We ran PET-MAD-S 1.6+D3(BJ) (machine-learned potential) on rhombohedral BaTiO3 [R3m] (+1% biaxial strain in the (0001) plane) and found that its volume is 13.1 Å³ per atom. As measured, unstrained BaTiO3 (R3m) has a volume of 12.83 Å³/atom (diffraction).
When TiIrAl [No. 156] is calculated with PET-OMat-S (machine-learned potential), the volume is 15.3 Å³ per atom.